First-principles data

When NiCo$_4$Ho [P$\bar{6}$m2] is calculated with DFT (r2SCAN), the V/N is 14 Å^3/atom.

We ran DFT (r2SCAN) on VSr$_3$O$_5$F [Cm] (NSP calculation) and found that its V/N is 16 Å^3/atom.

When SbSe2 [C2/m] is calculated with hybrid DFT (HSE06), the calculated E$_{gap}$ is 1.3 eV.

When brownmillerite In$_2$Sr$_2$O$_5$ is calculated with DFT (r2SCAN), the ρ$_{calc}$ is 5.73 g/cm^3, the energy relative to competing phases is 46 meV atom⁻¹ and the cohesion energy is 4.85 eV per atom.

When the (01-12) surface of InAl(BO3)2 [R-3] is calculated with DFT (r2SCAN), the surface formation energy is 1.2 J/m2.

We ran DFT (r2SCAN) on AlGeTe$_3$ [R$\bar{3}$] and found that its V/N is 31 Å^3/atom.

When Y$_2$GeP [C2/m] is calculated with hybrid DFT (HSE06), the ρ$_{calc}$ is 4.77 g/cm^3 and the energy relative to competing phases is 128 meV atom⁻¹.

When SnSc$_2$P [P6$_3$/mmc] is calculated with DFT (r2SCAN), the formation energy per atom is -1.2 eV per atom.

We ran DFT (r2SCAN) on UHf3N4 [R-3m] and found that its formation energy per atom is -1.8 eV per atom.

When Pb3CrO6 [P21/m] is calculated with r2SCAN+U, the V/N is 17 Å^3/atom.

When BiCa$_2$F [Cmcm] is calculated with DFT (r2SCAN), the formation energy per atom is -2.3 eV per atom.

When CoLiSbO$_4$ [Imma] is calculated with r2SCAN+U+rVV10, the V/N is 11 Å^3/atom.

We ran r2SCAN+rVV10 on Sc$_5$BiSe$_4$ [Immm] and found that its ρ$_{calc}$ is 5.79 g/cm^3, its energy relative to competing phases is 60 meV atom⁻¹, its cohesion energy is 5.03 eV per atom and its DOS at the Fermi level is 0.57 per eV per atom.

We ran HSEsol on rock-salt yttrium nitride [Fm$\bar{3}$m] and found that its calculated E$_g$^dir is 1.41 eV, its ρ$_{calc}$ is 5.99 g/cm^3 and its energy relative to competing phases is -321 meV atom⁻¹. In experiments on it, the smallest direct gap is 1.45 eV (powder, optical absorption edge) and the density is 5.89 g/cm³ (X-ray density).

We ran r2SCAN+rVV10 on Zr3C2 [R-3m] and found that its max. atomic moment is 0.09 μB, its J$_s$ is 0.00 T, its spin polarization ratio at the Fermi energy (absolute value) is 0.00 % and its energy of the lowest non-ferromagnetic order relative to the ferromagnetic state is -12 meV per magnetic atom.

When inverse spinel zinc orthostannate(001) surface [Imma] is calculated with DFT (r2SCAN), the surface formation energy is 1.4 J/m2.

We ran time-dependent r2SCAN on Mo3Si4 [I4/mmm] and found that its main peak position of the TDDFT energy-loss function is 22.0 eV.

When NiAsSe [P2$_1$3] is calculated with r2SCAN+rVV10, the ρ$_{calc}$ is 7.17 g/cm^3, the energy relative to competing phases is -18 meV atom⁻¹, the cohesion energy is 3.90 eV per atom and the DOS at the Fermi level is 0.51 per eV per atom. Experimentally, NiAsSe (jolliffeite, Pa-3) has a density of 7.1 g/cm³.

We ran DFT (r2SCAN) on ordered Hf$_{0.75}$Zr$_{0.25}$ [P6$_3$/mmc] and found that its V/N is 23 Å^3/atom.

We ran hybrid DFT (HSE06) on HgCaO$_2$ [R$\bar{3}$m] and found that its calculated E$_g$^dir is 4.25 eV.

When chalcopyrite MgSnAs2 [I-42d] is calculated with r2SCAN+rVV10, the largest principal value of the r2SCAN BTE lattice thermal conductivity tensor at 300 K is 13.43 W/m-K and the Δκ$_L$/κ$_L$ from natural to isotopically pure composition (r2SCAN+vdW, 300 K) is 1.96 %.

When Ta2SbS10 [P21212] is calculated with r2SCAN+D4, the shear modulus of elasticity is 7 GPa and the Young's modulus of elasticity is 18 GPa.

We ran Boltzmann equation in r2SCAN on HgZn3O4 [Pmn21] and found that its relative coherence contribution to the lattice thermal conductivity at 300 K (BTE, r2SCAN) is 5.22 %, its ratio of maximum to minimum directional lattice thermal conductivity at 300 K from the Boltzmann transport equation with the r2SCAN functional is 1.56, its lowest directional κ$_L$ at 300 K (r2SCAN, phonon BTE) is 3.48 W/m-K, its mean ratio of phonon line width to phonon frequency at 300 K (DFT-BTE, r2SCAN) is 1.97 % and its isotropic average of the lattice thermal conductivity at 300 K at the r2SCAN level is 4.52 W/m-K.

We ran anisotropic Eliashberg theory in r2SCAN on TlRhSm$_4$ [F$\bar{4}$3m] and found that its Tc within anisotropic Migdal-Eliashberg theory at the r2SCAN level is 0.6 K.

We ran r2SCAN+rVV10 on K3LiP2O7 [C2221] and found that its total magnetic moment per atom is 0.0 μB/atom.

We ran r2SCAN+rVV10 on CaOHI(10$\bar{1}$1) surface [P6$_3$mc] (remark: perhaps lowered by a distortion) and found that its surface formation energy is 0.5 J/m2.

When FeB-type zirconium monogermanide is calculated with linear response in r2SCAN, the electron-phonon coupling strength is 0.14.

When ZnBe2S3 [Fdd2] is calculated with DFT (r2SCAN), the V/N is 16 Å^3/atom.

When Ag$_6$CaGe$_2$ [P$\bar{3}$m1] is calculated with r2SCAN+rVV10, the B$_0$ is 76 GPa.

When spinel Sc$_2$ZnO$_4$ is calculated with ensemble Monte Carlo (on r2SCAN's valleys corrected by HSE06), the electron v$_{avg}$ from x = 0 to 50 nm under an applied field of 300 kV/cm is 1.30 10⁷ cm/s and the electron drift velocity v$_d$ at E = 300 kV/cm is 1.34 10⁷ cm/s.

We ran DFT (r2SCAN) on Bi$_4$Sc$_5$Se [I4/mmm] and found that its shear modulus of elasticity is 39 GPa and its Young's modulus of elasticity is 97 GPa.

We ran DFT (r2SCAN) on zinc silicate-II and found that its ρ$_{calc}$ is 4.66 g/cm^3, its energy relative to competing phases is 15 meV atom⁻¹ and its cohesion energy is 4.93 eV per atom. Measurements on Zn2SiO4 (willemite, R-3) find a density of 4 g/cm³ (specific gravity of mineral).